First-principles data

Crystal  Space group  Case  Functional  Result  experimental value
BeGeP2  I-42d  (001) surface  r²SCAN  surface energy 1.25 J/m²  -
cubic Tc2TaHf  Fm-3m  -  r²SCAN  shear modulus 104 GPa; Young's modulus 271 GPa  -
monoclinic MoFe2Sr3O9  C2/m  -  r²SCAN  formation energy -2.54 eV per atom  -
hexagonal GaLuO3  P63cm  -  r²SCAN, without spin-orbit coupling, over all directions  electron effective mass 0.38 electron masses  -
orthorhombic GaCdAgTe3  C2221  bands: hse06, direction: fastest, kelvin: 300, field: 20, length: 50  ensemble Monte Carlo (on r²SCAN's valleys corrected by HSE06)  maximum drift velocity of electrons 1.44 10⁷ cm/s; field at which electrons reach 90% of their maximum velocity 6.4 kV/cm; field at the electrons' peak velocity 8.4 kV/cm; fall of the electrons' velocity between the field of its maximum and twice that field 35 %; drift velocity of electrons at 20 kV/cm 0.802 10⁷ cm/s; mean energy of electrons at 20 kV/cm 0.487 eV  -
tetragonal In5Zr4  I4/mmm  -  r²SCAN  volume 22.4 Å³ per atom  -
monoclinic Rh2Bi5O12  C2/m  -  r²SCAN  volume 14.1 Å³ per atom  -
tetragonal Cu2ZrSi2  I4/mmm  -  r²SCAN  shear modulus 77 GPa; Young's modulus 198 GPa  -
GaV3O9  C2/c  -  r²SCAN  bulk modulus 44 GPa  -
FeB-type PtY  Pnma  -  r²SCAN+rVV10  formation energy -1.32 eV per atom  formation enthalpy -208 kJ/mol (powder, direct synthesis calorimetry at 1473 K)
tetragonal BeMgTe2  I-42d  -  r²SCAN  computed band gap 2.58 eV  -
orthorhombic NiSm3Si2(201)  Pnma  spin-restricted  GGA-PBEsol  work function 3.40 eV  -
monoclinic Al2CaO4  P21/m  -  r²SCAN  shear modulus 100 GPa; Young's modulus 251 GPa  -
hexagonal NiHf6Sb2  P-62m  -  r²SCAN  shear modulus 78 GPa; Young's modulus 196 GPa  -
monoclinic P2Te3O11(101)  P21/c  -  r²SCAN  surface energy 0.51 J/m²  -
half-Heusler SnPdHf  -  -  AMSET without the carriers' screening of phonons (r²SCAN's bands fitted to HSE06's, with spin-orbit coupling)  mobility of holes at 600 K by AMSET 61 cm²/(V s); peak power factor with holes at 600 K by AMSET 75.8 μW/(cm K²); Seebeck coefficient with 10¹⁹ holes per cm³ at 600 K by AMSET 464 μV/K; peak figure of merit with holes at 600 K for an assumed lattice 1.77; mobility of holes at 600 K by AMSET along the second-best axis 61 cm²/(V s); rate at which polar phonons scatter holes in the pure crystal at 600 K 37.5 per ps  -